| Crystal | Space group | System | Theory | Remark | Result | lab value |
|---|---|---|---|---|---|---|
| V2CN | P4/mmm | -2.4% biaxial strain in the (110) plane | PET-OMat-S (machine-learned potential) | without LO-TO splitting | maximum zone-center phonon frequency (no LO-TO splitting) 681 cm⁻¹ | - |
| Cr1 Ge1 Nb1 | #189 | [0001] axis strained uniaxially by +3% | GGA-PBEsol | - | atomic volume 14.4 Å³/atom | - |
| Pb1 S1 | #186 | - | r2SCAN+rVV10 | - | calculated minimum direct band gap 0.943 eV | Pb1 S1 (rocksalt, Fm-3m): smallest direct gap = 0.41 eV (300 K, direct) |
| Ir1 O8 Ru3 | #12 | - | GFN1-xTB (tight binding) | - | minimum optical phonon frequency ω_min at the Γ point (imaginary modes negative) 137.6 cm⁻¹ | - |
| wurtzite InN | P63mc | - | PBE+D3(BJ) | - | atomic volume 15.8 Å³/atom | volume = 15.39 Å³/atom (diffraction) |
| Mg3 P2 | #224 | biaxially strained by +0.75% in the (111) plane | GGA-PBE | without LO-TO splitting | maximum zone-center phonon frequency (no LO-TO splitting) 374 cm⁻¹ | - |
| SrHfSb2Se2 | P4mm | - | GGA-PBE | - | atomic volume 26.4 Å³/atom | - |
| ceria (CeO2) | Fm-3m | -2% biaxial strain in the (111) plane | MS2 | doubtful | harmonic mean of the directional hole effective masses 1.348 m_0 | - |
| As1 Br1 Na1 Y1 | #123 | biaxially strained by -3% in the (001) plane | CHGNet 0.3.0 (machine-learned potential) | - | minimum optical phonon frequency ω_min at the Γ point (imaginary modes negative) 32.08 cm⁻¹ | - |
| Ag1 Br3 Cu2 | #63 | - | r²SCAN | doubtful | harmonic mean of the directional hole effective masses 6.742 m_0 | - |
| Co2 Fe3 Ni2 | #8 | biaxially strained by +1.5% in the (010) plane | GGA-PBEsol | - | magnetic moment 1.79 μB/atom | - |
| Hf1 Se1 Te1 | #164 | - | PET-OMat-S (machine-learned potential) | doubtful: it includes the strain energy of another functional's geometry | heat of formation -0.91 eV atom⁻¹ | - |